Relaxed structures from a DFT study of interstitial Ni in Sc2O3 (Ia-3)

They can include metastable forms and reference structures, such as a clean host or a free molecule. Learned potentials proposed many of the starting structures, and made any amorphous part.

A periodic cell (NiO48Sc32, charge +1, atomic moments summing to 1 μB), relaxed in r2SCAN with forces of up to 0.11 eV/Å left:
81
Lattice="0 0 -9.8336 0 9.8336 0 9.8336 0 0" pbc="T T T"
Sc 4.942 4.886 -9.82
Sc 7.425 7.001 -9.816
O 3.532 1.271 -8.923
O 6.341 3.614 -8.899
O 1.427 6.205 -8.93
O 8.475 8.535 -8.919
O 8.914 1.393 -8.568
O 0.956 3.519 -8.563
O 3.981 8.431 -8.556
O 6.217 0.919 -8.472
O 3.646 3.961 -8.453
O 5.874 6.3 -8.543
O 1.317 8.889 -8.457
O 8.572 5.844 -8.446
Sc 4.942 2.465 -7.766
Sc 0.024 7.37 -7.752
Sc 2.819 0 -7.395
Sc 2.119 4.897 -7.407
Sc 7.047 4.909 -7.383
Sc 7.77 9.827 -7.424
Sc 0.014 2.456 -7.047
Sc 4.934 7.353 -7.036
O 6.258 8.868 -6.388
O 1.308 0.938 -6.328
O 3.995 1.422 -6.255
O 8.563 3.972 -6.324
O 3.624 5.858 -6.33
O 0.92 6.272 -6.251
O 5.86 3.522 -6.214
O 8.926 8.44 -6.237
O 8.43 1.29 -5.89
O 1.414 3.617 -5.875
O 6.318 6.195 -5.867
O 3.592 8.571 -5.745
Sc 5.133 0.153 -5.112
Sc 2.395 6.973 -4.981
Sc 9.824 0 -4.948
Sc 2.468 2.106 -4.938
Sc 7.404 2.832 -4.933
Sc 0.014 4.893 -4.934
Sc 4.932 4.921 -4.935
Sc 7.416 7.698 -4.941
O 6.369 1.316 -3.97
O 3.539 3.632 -3.98
O 8.461 6.192 -3.994
O 1.342 8.525 -4.03
O 5.94 8.414 -3.653
O 3.646 0.883 -3.572
O 0.938 1.408 -3.647
O 8.909 3.518 -3.642
O 1.307 5.839 -3.554
O 3.98 6.411 -3.64
Ni 3.776 8.697 -3.615
O 6.211 3.995 -3.531
O 8.568 8.892 -3.542
Sc 4.935 2.458 -2.814
Sc 0.005 7.365 -2.83
Sc 2.823 4.923 -2.461
Sc 7.763 4.901 -2.469
Sc 7.056 9.812 -2.472
Sc 1.987 0.043 -2.45
Sc 0.001 2.474 -2.114
Sc 5.059 7.269 -2.034
O 3.668 8.858 -1.543
O 8.563 0.931 -1.41
O 1.312 3.988 -1.412
O 6.272 5.784 -1.352
O 5.864 1.373 -1.305
O 3.999 3.516 -1.3
O 8.924 6.303 -1.3
O 0.95 8.445 -1.304
O 1.382 1.308 -0.928
O 8.465 3.619 -0.95
O 3.583 6.193 -0.936
O 6.344 8.52 -0.93
Sc 0.01 0 -0.002
Sc 7.396 2.1 -0.023
Sc 2.472 2.808 -0.019
Sc 0.022 4.911 -0.015
Sc 2.476 7.711 -0.03
Sc 4.936 9.829 -0.024

A periodic cell (NiO48Sc32, charge +1, atomic moments summing to 1 μB), relaxed in r2SCAN with forces of up to 0.12 eV/Å left:
81
Lattice="0 0 -9.8336 0 9.8336 0 9.8336 0 0" pbc="T T T"
O 3.544 1.285 -8.909
O 6.309 3.607 -8.924
O 8.452 8.551 -8.905
O 1.326 6.205 -8.823
O 8.913 1.402 -8.565
O 0.969 3.522 -8.562
O 8.426 5.774 -8.609
O 5.823 6.309 -8.569
O 3.983 8.438 -8.553
O 6.221 0.928 -8.463
O 3.673 3.951 -8.468
O 1.319 8.957 -8.472
Sc 4.943 2.43 -7.744
Sc 0.029 7.582 -7.748
Sc 2.85 0.008 -7.381
Sc 7.724 0.027 -7.385
Sc 2.257 4.869 -7.361
Sc 6.926 4.911 -7.408
Ni 9.637 5.22 -7.307
Sc 0.051 2.4 -7.042
Sc 4.937 7.391 -7.034
O 1.314 0.915 -6.314
O 8.559 3.99 -6.33
O 3.679 5.861 -6.3
O 6.23 8.894 -6.32
O 4.008 1.382 -6.215
O 5.861 3.514 -6.217
O 0.977 6.282 -6.178
O 8.917 8.478 -6.208
O 8.462 1.305 -5.873
O 1.444 3.603 -5.855
O 6.327 6.204 -5.871
O 3.543 8.541 -5.863
Sc 0.016 0.016 -4.903
Sc 2.496 2.089 -4.918
Sc 7.376 2.794 -4.925
Sc 4.947 4.918 -4.906
Sc 2.492 7.029 -4.911
Sc 7.399 7.712 -4.933
Sc 4.939 9.819 -4.922
Sc 0.074 4.874 -4.788
O 6.335 1.282 -3.996
O 3.552 3.621 -3.992
O 8.476 6.189 -3.998
O 1.412 8.544 -3.991
O 0.968 1.39 -3.637
O 8.897 3.491 -3.636
O 3.998 6.305 -3.628
O 5.876 8.424 -3.642
O 3.656 0.919 -3.525
O 6.223 3.964 -3.532
O 1.326 5.866 -3.491
O 8.558 8.891 -3.537
Sc 4.935 2.442 -2.819
Sc 0.013 7.393 -2.822
Sc 2.848 4.899 -2.469
Sc 7.725 4.915 -2.483
Sc 2.131 9.82 -2.468
Sc 7.035 9.825 -2.476
Sc 0.013 2.432 -2.13
Sc 4.921 7.379 -2.12
O 8.558 0.933 -1.419
O 1.312 3.952 -1.442
O 6.21 5.856 -1.42
O 3.63 8.874 -1.393
O 5.871 1.384 -1.304
O 3.994 3.508 -1.304
O 8.9 6.319 -1.334
O 0.951 8.43 -1.29
O 1.409 1.278 -0.957
O 8.457 3.622 -0.976
O 6.315 8.545 -0.959
O 3.512 6.187 -0.931
Sc 0.028 4.907 -0.133
Sc 0.005 0.02 -0.043
Sc 7.388 2.108 -0.024
Sc 2.479 2.788 -0.024
Sc 4.934 4.902 -0.035
Sc 7.361 7.028 -0.047
Sc 2.468 7.709 -0.003
Sc 4.926 9.825 -0.019

A periodic cell (NiO48Sc32, charge +3, net moment 1 μB), relaxed in HSE06:
81
Lattice="0 0 -9.8336 0 9.8336 0 9.8336 0 0" pbc="T T T"
O 3.536 1.288 -8.906
O 6.292 3.618 -8.935
O 1.396 6.2 -8.883
O 8.222 8.464 -8.687
O 8.901 1.38 -8.554
O 5.936 6.381 -8.568
O 3.932 8.434 -8.57
O 0.948 3.531 -8.543
O 3.636 3.987 -8.468
O 1.269 8.918 -8.469
O 6.203 0.971 -8.442
O 8.477 6.046 -8.239
Sc 4.889 2.451 -7.744
Sc 0.192 7.391 -7.676
Sc 2.809 0.022 -7.392
Sc 7.722 0.182 -7.361
Sc 7.047 4.718 -7.403
Sc 2.126 4.878 -7.372
Ni 7.385 7.367 -7.382
Sc 4.744 7.342 -7.088
Sc 0.047 2.449 -7.02
O 6.292 8.687 -6.525
O 1.299 0.913 -6.296
O 8.566 3.929 -6.322
O 3.667 5.815 -6.296
O 3.988 1.369 -6.22
O 5.868 3.52 -6.209
O 1.003 6.3 -6.193
O 8.834 8.353 -6.196
O 6.548 6.269 -6.077
O 1.4 3.612 -5.857
O 3.54 8.533 -5.881
O 8.477 1.282 -5.829
Sc 4.871 0.012 -4.894
Sc 2.46 2.092 -4.926
Sc 7.395 2.796 -4.896
Sc 4.886 4.841 -4.894
Sc 0.017 4.904 -4.916
Sc 2.481 7.009 -4.885
Sc 0.029 9.827 -4.892
Sc 7.424 7.713 -4.745
O 6.299 1.272 -4.012
O 3.553 3.611 -3.992
O 1.407 8.525 -3.971
O 8.455 6.189 -3.935
O 5.854 8.451 -3.669
O 3.638 0.921 -3.552
O 0.95 1.37 -3.629
O 8.906 3.521 -3.626
O 4.012 6.274 -3.645
O 6.22 3.962 -3.541
O 1.308 5.842 -3.528
O 8.569 8.881 -3.496
Sc 4.928 2.446 -2.811
Sc 0.043 7.356 -2.792
Sc 7.028 0.025 -2.47
Sc 2.821 4.906 -2.462
Sc 7.74 4.874 -2.46
Sc 2.114 9.827 -2.469
Sc 0.007 2.453 -2.118
Sc 4.893 7.377 -2.138
O 8.549 0.937 -1.388
O 1.297 3.979 -1.378
O 6.2 5.852 -1.434
O 3.628 8.891 -1.402
O 5.862 1.379 -1.303
O 3.986 3.531 -1.301
O 8.915 6.282 -1.261
O 0.924 8.459 -1.285
O 3.529 6.207 -0.96
O 6.315 8.544 -0.995
O 1.383 1.289 -0.938
O 8.47 3.628 -0.918
Sc 7.346 7.02 -0.185
Sc 0.05 0.059 -0.037
Sc 7.374 2.103 -0.034
Sc 2.476 2.807 -0.004
Sc 0.065 4.887 -0.035
Sc 4.907 4.906 -0.038
Sc 2.456 7.724 -0.045
Sc 4.918 9.829 -0.014

A periodic cell (NiO48Sc32, charge +2, net moment 2 μB), relaxed in HSE06:
81
Lattice="0 0 -9.8336 0 9.8336 0 9.8336 0 0" pbc="T T T"
O 3.537 1.289 -8.907
O 6.296 3.626 -8.924
O 1.421 6.197 -8.894
O 8.356 8.519 -8.803
O 8.897 1.401 -8.551
O 3.954 8.435 -8.558
O 6.208 0.964 -8.451
O 0.956 3.525 -8.539
O 3.642 3.988 -8.463
O 5.964 6.396 -8.535
O 1.292 8.908 -8.471
O 8.538 5.945 -8.354
Sc 4.896 2.451 -7.744
Sc 0.167 7.373 -7.724
Sc 2.809 0.017 -7.392
Sc 7.726 0.148 -7.375
Sc 7.043 4.752 -7.389
Sc 2.127 4.883 -7.372
Ni 7.385 7.367 -7.382
Sc 0.04 2.449 -7.02
Sc 4.769 7.36 -7.04
O 6.231 8.788 -6.41
O 1.294 0.912 -6.301
O 8.56 3.936 -6.313
O 3.644 5.825 -6.294
O 3.98 1.374 -6.225
O 5.872 3.498 -6.212
O 0.982 6.298 -6.205
O 8.806 8.338 -6.229
O 6.413 6.214 -5.96
O 1.399 3.611 -5.857
O 3.515 8.536 -5.87
O 8.473 1.274 -5.841
Sc 4.904 0.002 -4.929
Sc 2.468 2.092 -4.92
Sc 7.394 2.792 -4.899
Sc 0.014 4.904 -4.919
Sc 4.931 4.886 -4.914
Sc 2.47 7.004 -4.893
Sc 0.02 9.82 -4.901
Sc 7.378 7.708 -4.766
O 6.304 1.276 -4.003
O 3.556 3.617 -3.994
O 8.454 6.19 -3.95
O 1.394 8.525 -3.977
O 3.635 0.922 -3.553
O 0.939 1.363 -3.633
O 8.91 3.517 -3.627
O 4.006 6.285 -3.639
O 5.843 8.456 -3.64
O 6.226 3.962 -3.54
O 1.307 5.842 -3.534
O 8.554 8.879 -3.512
Sc 4.922 2.449 -2.824
Sc 0.035 7.357 -2.807
Sc 7.022 0.022 -2.465
Sc 2.826 4.902 -2.466
Sc 7.747 4.877 -2.464
Sc 2.109 9.831 -2.465
Sc 0.013 2.451 -2.107
Sc 4.901 7.377 -2.123
O 8.543 0.938 -1.39
O 1.3 3.978 -1.377
O 6.215 5.854 -1.418
O 3.628 8.892 -1.397
O 5.859 1.382 -1.303
O 3.996 3.537 -1.298
O 8.926 6.278 -1.29
O 0.93 8.448 -1.291
O 3.542 6.208 -0.953
O 6.315 8.543 -0.979
O 1.38 1.283 -0.936
O 8.465 3.623 -0.927
Sc 7.391 7.025 -0.165
Sc 0.004 0.014 -0.017
Sc 7.375 2.107 -0.031
Sc 2.468 2.808 -0.011
Sc 0.031 4.898 -0.001
Sc 4.916 4.913 -0.029
Sc 2.467 7.729 -0.038
Sc 4.921 9.829 -0.011

A periodic cell (NiO48Sc32, charge +1, net moment 1 μB), relaxed in HSE06 with forces of up to 0.11 eV/Å left:
81
Lattice="0 0 -9.8336 0 9.8336 0 9.8336 0 0" pbc="T T T"
Sc 0.011 4.913 -9.83
O 3.537 1.278 -8.907
O 6.287 3.582 -8.929
O 1.4 6.207 -8.89
O 8.401 8.524 -8.812
O 5.797 6.243 -8.598
O 3.969 8.434 -8.557
O 8.909 1.4 -8.545
O 0.938 3.537 -8.542
O 3.622 3.958 -8.464
O 1.305 8.903 -8.464
O 6.22 0.936 -8.447
O 8.498 5.918 -8.398
Sc 4.902 2.434 -7.746
Sc 0.113 7.399 -7.706
Sc 2.816 0.006 -7.386
Sc 7.765 0.114 -7.353
Sc 7.003 4.785 -7.411
Sc 2.118 4.893 -7.379
Ni 7.387 7.366 -7.38
Sc 4.824 7.333 -7.058
Sc 0.033 2.467 -7.017
O 6.27 8.815 -6.365
O 1.313 0.941 -6.3
O 8.548 3.963 -6.317
O 3.631 5.829 -6.3
O 3.996 1.363 -6.222
O 5.861 3.499 -6.218
O 0.968 6.299 -6.206
O 8.972 8.491 -6.166
O 6.369 6.21 -5.952
O 1.399 3.622 -5.857
O 3.537 8.527 -5.875
O 8.482 1.316 -5.835
Sc 0.034 0.009 -4.895
Sc 2.481 2.099 -4.921
Sc 7.39 2.808 -4.908
Sc 0.007 4.913 -4.926
Sc 4.933 4.9 -4.924
Sc 2.466 7.014 -4.903
Sc 4.924 9.821 -4.933
Sc 7.418 7.737 -4.826
O 6.317 1.273 -3.998
O 3.557 3.62 -4.003
O 8.456 6.204 -3.969
O 1.416 8.54 -3.959
O 3.651 0.916 -3.551
O 0.975 1.402 -3.615
O 8.908 3.523 -3.627
O 3.995 6.29 -3.645
O 5.868 8.443 -3.638
O 6.222 3.968 -3.542
O 1.301 5.848 -3.534
O 8.562 8.888 -3.498
Sc 4.923 2.443 -2.829
Sc 0.031 7.368 -2.803
Sc 2.122 0.007 -2.457
Sc 7.026 0.008 -2.459
Sc 2.811 4.893 -2.475
Sc 7.745 4.892 -2.47
Sc 0.013 2.456 -2.101
Sc 4.905 7.365 -2.128
O 8.547 0.933 -1.387
O 1.285 3.984 -1.378
O 6.207 5.845 -1.433
O 3.634 8.886 -1.398
O 5.86 1.377 -1.303
O 3.959 3.499 -1.315
O 8.901 6.291 -1.292
O 0.941 8.443 -1.285
O 3.521 6.192 -0.972
O 6.313 8.53 -0.961
O 1.379 1.28 -0.927
O 8.452 3.626 -0.932
Sc 7.352 6.996 -0.104
Sc 0.003 -0.001 -0.007
Sc 7.38 2.091 -0.021
Sc 2.452 2.801 -0.009
Sc 4.903 4.89 -0.034
Sc 2.471 7.719 -0.029
Sc 4.928 9.82 -0.005

A periodic cell (NiO48Sc32), relaxed in HSE06 with forces of up to 0.15 eV/Å left:
81
Lattice="0 0 -9.8336 0 9.8336 0 9.8336 0 0" pbc="T T T"
Sc 4.878 0.017 -9.832
Sc 9.774 0.028 -9.823
Sc 7.353 2.097 -9.815
Sc 2.417 2.803 -9.818
Sc 9.801 4.92 -9.822
Ni 4.398 6.856 -9.361
O 3.492 1.29 -8.877
O 1.322 6.232 -8.891
O 8.411 8.548 -8.88
O 6.321 3.603 -8.84
O 8.86 1.398 -8.524
O 0.922 3.543 -8.531
O 3.955 8.52 -8.463
O 6.177 0.929 -8.435
O 3.618 3.938 -8.444
O 8.527 5.851 -8.433
O 5.95 6.355 -8.433
O 1.233 8.922 -8.431
Sc 4.891 2.445 -7.697
Sc 9.789 7.372 -7.707
Sc 2.778 0.015 -7.35
Sc 2.113 4.948 -7.394
Sc 7.694 9.832 -7.356
Sc 7.01 4.924 -7.337
Sc 9.813 2.474 -7.01
Sc 4.903 7.388 -6.898
O 1.257 0.95 -6.291
O 8.523 3.982 -6.287
O 3.604 5.854 -6.262
O 6.188 8.913 -6.256
O 3.946 1.387 -6.19
O 5.834 3.531 -6.183
O 0.922 6.316 -6.201
O 8.862 8.449 -6.19
O 1.374 3.64 -5.863
O 8.417 1.298 -5.849
O 6.277 6.21 -5.782
O 3.498 8.548 -5.806
Sc 4.883 0.006 -4.884
Sc 9.8 0.009 -4.909
Sc 2.423 2.115 -4.913
Sc 7.353 2.813 -4.902
Sc 4.888 4.91 -4.882
Sc 9.82 4.922 -4.92
Sc 2.427 7.018 -4.889
Sc 7.352 7.743 -4.882
O 6.275 1.292 -3.966
O 3.497 3.621 -3.976
O 8.432 6.216 -3.971
O 1.347 8.547 -3.969
O 0.904 1.401 -3.619
O 8.877 3.533 -3.623
O 3.946 6.301 -3.609
O 5.822 8.453 -3.602
O 3.587 0.946 -3.523
O 6.183 3.961 -3.509
O 1.259 5.854 -3.524
O 8.509 8.905 -3.516
Sc 4.882 2.443 -2.821
Sc 9.8 7.379 -2.812
Sc 2.058 0.019 -2.457
Sc 2.768 4.905 -2.453
Sc 7.715 4.915 -2.461
Sc 6.992 0.006 -2.445
Sc 9.798 2.467 -2.094
Sc 4.877 7.375 -2.091
O 8.503 0.953 -1.375
O 1.246 3.973 -1.381
O 6.203 5.834 -1.402
O 3.565 8.926 -1.38
O 5.822 1.406 -1.276
O 3.91 3.469 -1.316
O 8.873 6.304 -1.287
O 0.844 8.494 -1.308
O 3.424 6.192 -0.977
O 1.344 1.299 -0.925
O 8.407 3.627 -0.931
O 6.293 8.564 -0.943
Sc 4.963 4.724 -0.082
Sc 7.363 7.033 -0.001
Sc 2.299 7.798 -0.008

A periodic cell (NiO48Sc32, charge +3, net moment 1 μB), relaxed in DD-RSH-CAM:
81
Lattice="0 0 -9.8336 0 9.8336 0 9.8336 0 0" pbc="T T T"
O 3.543 1.289 -8.903
O 6.292 3.616 -8.927
O 1.395 6.202 -8.883
O 8.233 8.465 -8.707
O 8.904 1.373 -8.554
O 5.937 6.379 -8.562
O 3.928 8.439 -8.564
O 0.952 3.534 -8.544
O 3.635 3.981 -8.469
O 1.273 8.914 -8.473
O 6.209 0.973 -8.447
O 8.486 6.035 -8.248
Sc 4.891 2.448 -7.741
Sc 0.197 7.388 -7.678
Sc 2.808 0.025 -7.391
Sc 7.726 0.179 -7.368
Sc 7.043 4.72 -7.396
Sc 2.127 4.875 -7.373
Ni 7.385 7.367 -7.382
Sc 4.738 7.345 -7.086
Sc 0.044 2.453 -7.022
O 6.283 8.698 -6.516
O 1.301 0.919 -6.295
O 8.559 3.927 -6.317
O 3.663 5.819 -6.292
O 3.983 1.365 -6.219
O 5.866 3.527 -6.21
O 1.008 6.295 -6.199
O 8.833 8.355 -6.203
O 6.537 6.268 -6.057
O 1.393 3.61 -5.86
O 3.54 8.531 -5.881
O 8.477 1.283 -5.838
Sc 4.865 0.014 -4.888
Sc 2.456 2.095 -4.924
Sc 7.391 2.793 -4.896
Sc 4.876 4.835 -4.889
Sc 0.016 4.905 -4.917
Sc 2.477 7.008 -4.884
Sc 0.027 9.825 -4.898
Sc 7.427 7.719 -4.741
O 6.293 1.274 -4.004
O 3.552 3.606 -3.983
O 1.4 8.522 -3.97
O 8.46 6.196 -3.932
O 5.858 8.457 -3.666
O 3.634 0.926 -3.555
O 0.95 1.363 -3.629
O 8.901 3.527 -3.627
O 4.004 6.268 -3.642
O 6.219 3.958 -3.546
O 1.309 5.845 -3.532
O 8.566 8.881 -3.501
Sc 4.926 2.446 -2.804
Sc 0.043 7.359 -2.789
Sc 7.031 0.025 -2.465
Sc 2.819 4.907 -2.457
Sc 7.738 4.875 -2.465
Sc 2.116 9.827 -2.473
Sc 0.009 2.453 -2.125
Sc 4.892 7.375 -2.142
O 8.55 0.941 -1.383
O 1.302 3.974 -1.376
O 6.202 5.853 -1.429
O 3.627 8.888 -1.399
O 5.867 1.373 -1.302
O 3.985 3.538 -1.301
O 8.911 6.276 -1.265
O 0.931 8.464 -1.288
O 3.536 6.211 -0.961
O 6.31 8.537 -0.998
O 1.384 1.294 -0.947
O 8.476 3.626 -0.926
Sc 7.343 7.014 -0.19
Sc 0.06 0.065 -0.042
Sc 7.378 2.107 -0.034
Sc 2.48 2.805 -0.006
Sc 0.07 4.885 -0.042
Sc 4.909 4.908 -0.031
Sc 2.459 7.725 -0.046
Sc 4.919 9.827 -0.013

A periodic cell (NiO48Sc32, charge +2, net moment 2 μB), relaxed in DD-RSH-CAM:
81
Lattice="0 0 -9.8336 0 9.8336 0 9.8336 0 0" pbc="T T T"
O 3.542 1.29 -8.904
O 6.293 3.625 -8.919
O 1.416 6.2 -8.893
O 8.353 8.516 -8.802
O 3.949 8.44 -8.553
O 6.212 0.969 -8.456
O 8.896 1.397 -8.548
O 0.959 3.531 -8.537
O 3.64 3.983 -8.467
O 5.964 6.399 -8.532
O 1.292 8.903 -8.474
O 8.535 5.946 -8.35
Sc 4.896 2.449 -7.742
Sc 0.171 7.371 -7.725
Sc 2.806 0.017 -7.392
Sc 7.726 0.152 -7.377
Sc 7.042 4.748 -7.387
Sc 2.129 4.882 -7.372
Ni 7.385 7.367 -7.382
Sc 0.039 2.452 -7.021
Sc 4.765 7.362 -7.039
O 6.234 8.787 -6.413
O 1.296 0.916 -6.297
O 8.556 3.931 -6.308
O 3.643 5.83 -6.29
O 3.976 1.369 -6.227
O 5.874 3.503 -6.215
O 0.987 6.293 -6.21
O 8.805 8.335 -6.232
O 6.416 6.217 -5.961
O 1.394 3.609 -5.86
O 3.52 8.533 -5.871
O 8.477 1.274 -5.845
Sc 4.905 0.002 -4.929
Sc 2.468 2.095 -4.919
Sc 7.394 2.789 -4.899
Sc 0.013 4.905 -4.92
Sc 4.932 4.887 -4.914
Sc 2.467 7.005 -4.893
Sc 0.02 9.82 -4.901
Sc 7.38 7.71 -4.762
O 6.3 1.278 -3.998
O 3.561 3.615 -3.991
O 1.388 8.522 -3.974
O 8.459 6.195 -3.946
O 3.633 0.925 -3.558
O 0.943 1.358 -3.631
O 8.907 3.523 -3.625
O 4.001 6.28 -3.637
O 5.848 8.459 -3.64
O 6.229 3.959 -3.546
O 1.309 5.845 -3.539
O 8.551 8.878 -3.517
Sc 4.921 2.449 -2.821
Sc 0.035 7.358 -2.804
Sc 7.023 0.022 -2.463
Sc 2.823 4.901 -2.466
Sc 7.746 4.877 -2.467
Sc 2.112 9.832 -2.465
Sc 0.014 2.45 -2.109
Sc 4.9 7.376 -2.126
O 8.54 0.941 -1.384
O 1.302 3.975 -1.372
O 6.218 5.855 -1.413
O 3.626 8.889 -1.392
O 5.861 1.377 -1.304
O 3.993 3.542 -1.3
O 8.921 6.274 -1.29
O 0.935 8.452 -1.293
O 3.548 6.21 -0.956
O 6.31 8.538 -0.984
O 1.375 1.285 -0.939
O 8.469 3.621 -0.931
Sc 7.39 7.024 -0.168
Sc 0.004 0.013 -0.018
Sc 7.376 2.11 -0.031
Sc 2.468 2.806 -0.012
Sc 0.03 4.897 0
Sc 4.916 4.914 -0.028
Sc 2.469 7.728 -0.038
Sc 4.923 9.827 -0.01

A periodic cell (NiO48Sc32, charge +1, net moment 1 μB), relaxed in DD-RSH-CAM:
81
Lattice="0 0 -9.8336 0 9.8336 0 9.8336 0 0" pbc="T T T"
O 3.543 1.278 -8.901
O 6.287 3.588 -8.919
O 1.394 6.207 -8.894
O 8.417 8.524 -8.823
O 5.814 6.251 -8.584
O 3.966 8.438 -8.553
O 6.225 0.941 -8.452
O 8.907 1.396 -8.544
O 0.946 3.539 -8.541
O 3.622 3.958 -8.463
O 1.307 8.9 -8.469
O 8.503 5.905 -8.416
Sc 4.905 2.432 -7.747
Sc 0.118 7.394 -7.716
Sc 2.819 0.002 -7.382
Sc 7.762 0.113 -7.361
Sc 7.008 4.786 -7.403
Sc 2.118 4.897 -7.381
Ni 7.386 7.366 -7.381
Sc 0.03 2.467 -7.017
Sc 4.819 7.34 -7.048
O 1.314 0.942 -6.301
O 8.545 3.959 -6.311
O 3.629 5.834 -6.295
O 6.266 8.828 -6.349
O 3.99 1.361 -6.223
O 5.861 3.504 -6.22
O 0.97 6.296 -6.211
O 8.954 8.481 -6.18
O 1.393 3.622 -5.863
O 6.352 6.209 -5.941
O 3.541 8.526 -5.869
O 8.482 1.312 -5.845
Sc 0.03 0.004 -4.907
Sc 2.472 2.099 -4.924
Sc 7.391 2.804 -4.91
Sc 0.005 4.915 -4.928
Sc 4.928 4.895 -4.921
Sc 2.465 7.014 -4.903
Sc 4.923 9.827 -4.927
Sc 7.407 7.737 -4.819
O 6.311 1.28 -3.992
O 3.557 3.613 -3.994
O 8.46 6.207 -3.966
O 1.404 8.535 -3.961
O 3.643 0.926 -3.554
O 0.971 1.388 -3.615
O 8.904 3.533 -3.627
O 3.992 6.285 -3.641
O 5.866 8.448 -3.633
O 6.225 3.964 -3.549
O 1.303 5.85 -3.54
O 8.558 8.886 -3.509
Sc 4.927 2.445 -2.822
Sc 0.028 7.369 -2.804
Sc 2.122 -0.001 -2.461
Sc 7.028 0.007 -2.461
Sc 2.815 4.9 -2.469
Sc 7.74 4.893 -2.47
Sc 0.008 2.455 -2.108
Sc 4.908 7.364 -2.126
O 8.544 0.936 -1.381
O 1.293 3.973 -1.377
O 6.212 5.847 -1.421
O 3.633 8.883 -1.39
O 5.866 1.367 -1.304
O 3.965 3.511 -1.316
O 8.902 6.284 -1.297
O 0.943 8.448 -1.289
O 3.531 6.199 -0.969
O 6.309 8.527 -0.964
O 1.378 1.287 -0.937
O 8.458 3.62 -0.939
Sc 7.361 6.997 -0.111
Sc 0.008 0.004 -0.009
Sc 7.378 2.096 -0.02
Sc 2.463 2.801 -0.007
Sc 0.013 4.906 -0.003
Sc 4.905 4.895 -0.025
Sc 2.47 7.719 -0.027
Sc 4.931 9.819 -0.002

A periodic cell (NiO48Sc32, charge +4), relaxed in HSE06:
81
Lattice="0 0 -9.8336 0 9.8336 0 9.8336 0 0" pbc="T T T"
O 3.533 1.293 -8.902
O 6.297 3.658 -8.937
O 1.397 6.191 -8.888
O 8.198 8.473 -8.678
O 8.892 1.382 -8.56
O 3.922 8.431 -8.575
O 0.956 3.519 -8.546
O 3.643 4.001 -8.476
O 6.089 6.556 -8.485
O 1.262 8.924 -8.469
O 6.192 0.999 -8.444
O 8.488 6.073 -8.194
Sc 4.883 2.468 -7.738
Sc 0.222 7.372 -7.686
Sc 2.805 0.029 -7.393
Sc 7.69 0.206 -7.379
Sc 7.079 4.699 -7.384
Sc 2.131 4.875 -7.371
Ni 7.384 7.37 -7.382
Sc 4.715 7.367 -7.078
Sc 0.053 2.436 -7.025
O 6.281 8.666 -6.569
O 1.293 0.903 -6.288
O 8.577 3.906 -6.32
O 3.674 5.814 -6.294
O 8.68 8.183 -6.279
O 3.98 1.386 -6.218
O 5.878 3.523 -6.203
O 1.013 6.307 -6.189
O 6.572 6.265 -6.086
O 1.403 3.611 -5.862
O 3.539 8.547 -5.875
O 8.473 1.247 -5.827
Sc 4.845 0.033 -4.872
Sc 2.46 2.103 -4.926
Sc 7.397 2.789 -4.888
Sc 4.874 4.829 -4.885
Sc 0.022 4.898 -4.911
Sc 2.483 7.013 -4.881
Sc 0.048 0.046 -4.841
Sc 7.383 7.674 -4.712
O 6.291 1.277 -4.014
O 3.546 3.612 -3.987
O 1.401 8.532 -3.977
O 8.446 6.176 -3.919
O 5.83 8.457 -3.671
O 0.946 1.373 -3.624
O 8.905 3.517 -3.624
O 4.017 6.277 -3.641
O 3.627 0.93 -3.543
O 6.221 3.965 -3.532
O 1.309 5.849 -3.53
O 8.563 8.875 -3.536
Sc 4.93 2.445 -2.815
Sc 0.044 7.357 -2.802
Sc 7.029 0.037 -2.482
Sc 2.817 4.915 -2.473
Sc 2.118 9.823 -2.458
Sc 7.741 4.868 -2.449
Sc 0.006 2.46 -2.116
Sc 4.892 7.381 -2.128
O 8.548 0.94 -1.399
O 1.309 3.974 -1.387
O 6.207 5.863 -1.394
O 3.627 8.889 -1.4
O 5.864 1.387 -1.307
O 3.989 3.531 -1.307
O 8.939 6.281 -1.259
O 0.918 8.462 -1.289
O 3.534 6.206 -0.953
O 6.323 8.563 -1.011
O 1.389 1.293 -0.944
O 8.478 3.627 -0.916
Sc 7.387 7.065 -0.218
Sc 0.091 4.872 -0.059
Sc 4.887 4.858 -0.089
Sc 4.914 0.006 -0.019
Sc 0.061 0.075 -0.045
Sc 7.373 2.115 -0.042
Sc 2.475 2.802 -0.004
Sc 2.452 7.725 -0.05
